{"formula": "cubic perovskite lanthanum aluminium oxide", "xc": "PBE", "computed energy gap [eV]": 3.5, "measured": "LaAlO3 (amorphous): band gap 5.6 eV"}
{"formula": "S1 Se1 V1", "case": "nanosheet", "xc": "WC", "workfunction [eV]": 5.2}
{"formula": "KScF4", "sg": "I-4m2", "xc": "PET-MAD-S 1.6+D3(BJ) (machine-learned potential)", "average volume per atom [A^3/atom]": 16, "measured": "KScF4 (C2/m): volume 16.71 Å³/atom (293 K, diffraction)"}
{"formula": "ordered Ba0.5Sr0.5HfO3", "sg": "P4/mmm", "case": "P4/mmm chemical order, 67% hetero-pairs", "xc": "PBE", "remark": "doubtful: it includes the strain energy of another functional's geometry", "E_rel (reference: P4/mmm ordering, 33% unlike pairs) [meV per atom]": 1.901}